When V(I)[0] in Ge1 I6 Tl4 (space group P4/mnc, #128) is calculated with r2SCAN+rVV10, the change of the net moment by a vacancy is 1 μB.
We ran r2SCAN meta-GGA on Sc5GeSe5 (space group C2/m) and found that its bulk modulus is 73 GPa.
When Sr10Fe10O29 (space group Pmmm) is calculated with r2SCAN meta-GGA, the shear modulus is 93 GPa and the Young's modulus is 233 GPa.
When V(Ag)[0] in Ag2 Te3 Zr1 (space group C2/m, #12) (silver-rich environment) is calculated with r2SCAN+rVV10, the defect formation energy is 0.32 eV.
When NaNbO3 (space group R3c) is calculated with the study of doping limits (r2SCAN, against HSE06's band edges), the p-type doping limit above the valence-band top is 1.63 eV and the n-type doping limit below the conduction-band bottom is -0.14 eV.
We ran PBE0 on Ca6 O8 Ti1 (space group Fm-3m, #225) and found that its calculated least direct gap is 6.01 eV, its density is 3.31 g/cm³ and its energy above competing phases is 19 meV/atom.
When Cd1 Ge1 O3 (space group C2/c, #15) is calculated with DD-RSH-CAM with spin-orbit coupling, the calculated band gap is 4.81 eV.
We ran r2SCANh on Ag3 Rb1 Te2 (space group C2/m, #12) and found that its energy of formation is -0.52 eV/atom.
When As1 Ga4 Sb3 (space group I-42m, #121) is calculated with r2SCAN with spin-orbit coupling, the band gap with spin-orbit coupling in r2SCAN is 0.33 eV. As measured, GaAs0.25Sb0.75 (alloy, F-43m) has a band gap of 0.68 eV (polycrystal, 300 K, optical).
When Gd1 K1 Te2 (space group R-3m, #166) is calculated with r2SCAN+rVV10, the largest atomic moment is 7.03 μB, the magnetisation is 0.00 T and the lead of parallel spins over the best other order is -1 meV per magnetic atom.
We ran HSE06 hybrid DFT on wurtzite InP and found that its calculated band gap is 1.48 eV. Experiment gives InP (P63mc) a band gap of 1.42 eV (nanostructure, 300 K, photoluminescence).
When a Rh1 Si1 Zr1(0 0 1) slab (space group Pnma, #62) is calculated with r2SCAN meta-GGA, the surface energy is 2.32 J/m2.
When Rh3 Te2 (space group Cmcm, #63) is calculated with r2SCAN meta-GGA, the volume is 18.0 Å³/atom. Experiment gives it a volume of 17.70 Å³/atom (diffraction).
When Si4 Ti5 (space group Pnma, #62) is calculated with r2SCAN meta-GGA, the volume is 15.1 Å³/atom.
We ran evGW0 from r2SCAN on Bi2 Ge1 Te4 (space group R3m, #160) and found that its least direct gap by evGW0 is 0.60 eV. Measurements on Bi2 Ge1 Te4 (R-3m) find a band gap of 0.2 eV.
We ran the study of adsorption in HSE06 (starting from r2SCAN's structures) on a Ta4AlC3 MAX phase(0001) slab and found that its adsorption energy of O by HSE06 is -1.991 eV.
When Ni1 Sn15 Te16 (space group R3m, #160) is calculated with r2SCAN+rVV10, the shear modulus is 21 GPa and the Young's modulus is 53 GPa.
We ran r2SCAN+rVV10 on Sc3InN2 (space group P63/mmc) and found that its energy of formation is -1.69 eV/atom.
We ran r2SCAN meta-GGA on Eu3 Pb7 (space group Cmmm, #65) and found that its largest atomic moment is 6.89 μB, its magnetisation is 0.00 T, its size of the spin polarisation at Fermi level is 0.00 % and its lead of parallel spins over the best other order is -23 meV per magnetic atom.
We ran r2SCAN+rVV10 on Bi4 Cd1 In4 S1 (space group R3m, #160) and found that its energy of formation is -0.14 eV/atom.
We ran r2SCAN meta-GGA on Cs1 Cu4 Se3 (space group P4/mmm, #123) and found that its density is 6.13 g/cm³, its energy above competing phases is 20 meV/atom, its cohesive energy is 3.44 eV/atom and its states at Fermi level is 0.46 per eV per atom.
We ran r2SCAN+U on an O3 V2(1 1 1) slab (space group Ibca, #73) (on: cation) and found that its adsorption energy of CO on a metal or metalloid ion is -0.73 eV.
When N(i) in columbite-type MgV2O6 (space group Pbcn, #60) is calculated with r2SCAN meta-GGA, the volume that one added N atom takes up is 16.3 Å³ and the change of the cell's net moment with one N atom added is 3 μB.
We ran the study of doping limits (r2SCAN, against HSE06's band edges) on Cu2ZnSiTe3S (space group Cm) and found that its n-type doping limit below the conduction-band bottom is 0.78 eV and its p-type doping limit above the valence-band top is -0.16 eV.